First-principles data

crystal & symmetry & system & functional & remark & result & observed \\
\hline
CaLuGaSi & Amm2 & on the lattice of CaLaGaSi & HSE03 & - & N(E) within ~0.2 eV of EF 0.527 states/eV per atom & - \\
Ru2W2CN & I-4m2 & - & SevenNet-l3i5 (machine-learned potential) & without LO-TO splitting & highest optical phonon frequency at Γ 667 cm^-1 & - \\
MnFePt2Ni4 & C222, orthorhombic & - & AM05 & - & N(E) within ~0.4 eV of EF 1.265 states/eV per atom; spin polarisation near the Fermi level -17.72 %; maximum local spin moment 3.213 Bohr magnetons & - \\
Hf2ZrSe2Te4 & P3m1, trigonal & uniaxial strain ε = +0.8% along [11-20] & rVV10 & - & lowest zone-center optical phonon frequency (negative if imaginary) 17.22 cm^-1 & - \\
Ca6Ni3PdRh2 & Immm & - & PET-OMat-S (machine-learned potential) & - & volume per atom 20.4 A^3/atom & - \\
VS2 (vanadium disulfide) & Pa-3, cubic & - & LDA & - & maximum local spin moment 2.211 Bohr magnetons & - \\
ordered Sc0.2Al0.8N & I-4m2, tetragonal & - & PBEsol & - & lowest zone-center optical phonon frequency (negative if imaginary) 141.5 cm^-1; relative permittivity εr (electronic contribution, averaged over directions) 5.208; average κL at 300 K 94.40 W/(m·K); lattice thermal conductivity perpendicular to the c axis at 300 K 121.1 W/(m·K); directionally averaged lattice thermal conductivity at 300 K without isotope scattering 94.49 W/(m·K); mean long-wavelength refractive index 2.282 & Sc0.2Al0.8N (wurtzite, P63mc): refractive index 2.124 (film, at 1550 nm, in the basal plane, prism coupling) \\
In2GaAl2As5 & I-4m2, tetragonal & cell parameters taken from In2GaAl2P5 & PBEsol & - & calculated lowest direct band-gap energy E_dir 1.040 eV & - \\